DFT (PBEsol) predicts that tetragonal NiPtHf2Ge2 [P-4m2, tetragonal] has a calculated band gap of 0.27 eV.

HSEsol predicts that orthorhombic InB2Sb3 [Fmm2, orthorhombic] has a calculated band gap of 0.00 eV.

DFT (PBE) gives γ-copper iodide [F-43m, cubic] (biaxial ε∥ = -1%, (111) plane) a calculated band gap of 1.10 eV. When unstrained CuI (zincblende, F-43m) is measured, the band gap is 3.12 eV (direct, T up to about 10 K).

GW (G0W0 from PBE) predicts that tetragonal ZnMgO2 [P4mm, tetragonal] (uniaxial [001] strain of +1.5%) has a calculated band gap of 3.52 eV. In the lab, Mg0.5Zn0.5O (alloy) shows a band gap of 4.5 eV (film).

DFT (PBE) predicts that a sheet of Sb2Se2Te (+4.5% biaxial strain in its plane) has a calculated band gap of 0.30 eV.

hybrid DFT (HSE06) gives cubic ZnSO4 (zinc sulphate) [F-43m, cubic] a calculated band gap of 6.47 eV.

HSE06@PBE gives monoclinic SnGeSeTe [Pm, monoclinic] (under 0.5 GPa) a calculated band gap of 0.53 eV.

DFT-LDA predicts that monoclinic SnMgGe2Sb4 [Cm, monoclinic] (uniaxial [010] strain of +3%, laterally clamped) has a calculated band gap of 0.00 eV.

HSE06@PBE predicts that orthorhombic GeSi3O8 [Cmmm, orthorhombic] has a calculated band gap of 5.55 eV.

HSE06@PBE predicts that rhombohedral NbTaAg2O6 [R3, rhombohedral] (biaxial ε∥ = +1.2%, (0001) plane) has a calculated band gap of 3.79 eV.

HSE06@PBE gives monoclinic ZnCd2MgO4 [Pm, monoclinic] (+1.8% shear, axes [100] and [010]) a calculated band gap of 2.03 eV.

DFT (PBEsol) gives hexagonal ZrN (zirconium mononitride) [P63/mmc, hexagonal] (uniaxial [11-20] strain of -1.5%) a calculated band gap of 0.00 eV. In experiments on unstrained ZrN (NaCl type, Fm-3m), the band gap is 0 eV (a metal, no gap).

DFT (r2SCAN) gives orthorhombic CaCO3 (calcium carbonate) [Pnma, orthorhombic] a calculated band gap of 5.45 eV.

hybrid DFT (HSE06) gives CuAu-ordered Ga2PAs [P-4m2] (on the lattice of Al2PAs) a calculated band gap of 1.53 eV. Experiment gives unstrained Ga2PAs (alloy, F-43m) a band gap of 2.0 eV (300 K).

DFT (PBE) predicts that H2CdGeO4 [Pm] (+1% biaxial strain in the (001) plane) has a calculated band gap of 1.37 eV.

hybrid DFT (HSE06) predicts that a two-dimensional crystal of TiMoZr2Se8 has a calculated band gap of 0.00 eV.

DFT (PBEsol) gives trigonal Zn2CaP2 [P-3m1, trigonal] (biaxial ε∥ = +0.75%, (11-20) plane) a calculated band gap of 0.67 eV.

HSE06@PBE gives orthorhombic ZnSrOTe [Cmcm, orthorhombic] a calculated band gap of 2.24 eV.

DFT (PBE) predicts that trigonal ZnCd2MgTe4 [P3m1, trigonal] has a calculated band gap of 1.07 eV.

GW (G0W0 from LDA) predicts that tetragonal SnO2 (stannic oxide) [P42/mnm, tetragonal] (fixed TiO2 cell) has a calculated band gap of 5.27 eV. In the lab, unstrained SnO2 (P42/mnm) shows a band gap of 3.6 eV (300 K, optical).

DFT (PBE) gives Nb3Sn [Pm-3m] (at 3 GPa) a calculated band gap of 0.00 eV. When Nb3Sn (A15, Pm-3n) at ambient pressure is measured, the band gap is 0 eV (a metal, no gap).

DFT (PBE) predicts that monoclinic Hg3MgS3Se [Pm, monoclinic] (remark: doubtful: the gap is so narrow that the bands may be crossed or inverted) has a calculated band gap of 0.05 eV.

DFT (PBE) predicts that monoclinic Cd6S2SeTe3 [Cm, monoclinic] (biaxial ε∥ = +2%, (001) plane) has a calculated band gap of 0.65 eV.

DFT-LDA gives HfPtS4 [P2/m] a calculated band gap of 0.53 eV.

DFT (PBEsol) predicts that orthorhombic MgGa2S4 (magnesium thiogallate) [Cccm, orthorhombic] has a calculated band gap of 2.03 eV.

HSE06@PBE gives Ga8TeSe7 [P3m1] (+1.5% uniaxial strain along [11-20]) a calculated band gap of 1.09 eV.

DFT (PBEsol) predicts that rhombohedral SbScAl2O6 [R3, rhombohedral] has a calculated band gap of 2.67 eV.

GW (G0W0 from PBE) predicts that RbLiS2 [P3m1] has a calculated band gap of 3.10 eV.

HSE06@PBE gives Li3N [P6/mmm] (+1% biaxial strain in the (0001) plane) a calculated band gap of 2.05 eV. Measurements on unstrained Li3N (P6/mmm) find a band gap of 2.2 eV (300 K).

DFT (PBE) predicts that pyrite-type palladium diarsenide has a calculated band gap of 0.00 eV.

HSE06@PBE gives monoclinic Ge2SSe [Pm, monoclinic] (biaxial ε∥ = +2%, (001) plane) a calculated band gap of 1.68 eV. Experiment gives unstrained Ge2SSe (alloy, Pnma) a band gap of 1.28 eV (optical absorption).

DFT-LDA predicts that monoclinic Pt3Ge [C2/m, monoclinic] (under 3 GPa) has a calculated band gap of 0.00 eV.